[PBE+D3(BJ)] cinnabar-type HgSe [P3221], +0.75% biaxial strain in the (0001) plane: calculated bandgap = 0.67 eV [measured: unstrained HgSe (F-43m): band gap 0.0 eV (zero-gap material)]
[DFT (PBE)] FeCu [R-3m]: calculated bandgap = 0.00 eV
[PBE+U] Gd3Au2HgGa8 [Immm]: calculated E_CBM − E_VBM over the mesh k-points only (may exceed the true E_g, taken as 0 if below 0.1 eV) = 0.00 eV
[DFT (PBEsol)] Sc2InAlN4 [P4/mmm]: C13 = 121.9 GPa, C33 = 335.6 GPa, C44 = 150.9 GPa, isotropic Poisson ratio (VRH) = 0.219, longitudinal acoustic velocity (polycrystalline average) = 8.429 km/s, transverse sound velocity v_t of the polycrystalline aggregate = 5.058 km/s
[DFT (PBE)] AlCu2O4Sc [C2/m], ε = +1% along [010], all other strain components zero: calculated bandgap = 2.03 eV
[DFT (PBEsol)] La2O6W [I-42m], (001)-plane biaxial strain: +1%: length of lattice vector a = 4.298 angstrom, cell parameter along the c axis = 16.05 angstrom, density = 6.246 g/cm3, nearest-neighbor distance averaged over all atoms = 2.068 angstrom, shortest W–neighbor distance in the first coordination shell = 1.788 angstrom, first-shell W bond distance (max.) = 1.788 angstrom
[DFT (PBEsol)] Bi2NbO8Ta [Pm], uniaxial strain ∥ [100]: -1.5%: cell volume per atom = 13.8 Å³/atom
[WC] cubic Br3CsPb, (111)-plane biaxial strain: +3%: cell volume per atom = 41.3 Å³/atom [measured: unstrained Br3CsPb (Pm-3m): volume 40.45 Å³/atom (diffraction)]
[PBE+D3(BJ)] Se4TeZn5 [I-4m2], (100)-plane biaxial strain: +2%: ΔE vs. the undeformed cell = 6.677 meV/atom, average in-plane normal stress (+ tensile, − compressive) = 2.188 GPa
[PET-OMat-S (machine-learned potential)] C2GeMn6Zn [P4/mmm]: heat of formation = -0.13 eV per atom
[r2SCAN meta-GGA] Al4C4Zr [P-3m1], at 4 GPa: D(E) averaged from about 0.4 eV below to about 0.4 eV above E_F = 0.105 states/eV per atom
[DFT-LDA] N2SiZn [P-6m2]: C44 = 6.39 GPa
[r2SCAN+D3(BJ)] Rb4GaVF12 [P-3m1] (remark: doubtful): directional harmonic mean hole mass ⟨1/m_h*⟩⁻¹ = 6.418 m_0
[DFT (PBEsol)] BiLi2NbO6 [R3], uniaxial strain ∥ [0001]: +1.5%: ΔE vs. the undeformed cell = 1.238 meV/atom, stress along the uniaxial loading direction (positive for tension) = 2.680 GPa
[DFT (PBEsol)] Pb2SSe, freestanding sheet: calculated bandgap = 1.26 eV
[MACE-MPA-0 (machine-learned potential)] Al3As4In2Sb [R3m], uniaxial strain ∥ [11-20]: +1.6%: ΔE vs. the undeformed cell = 1.372 meV/atom, stress along the uniaxial loading direction (positive for tension) = 1.018 GPa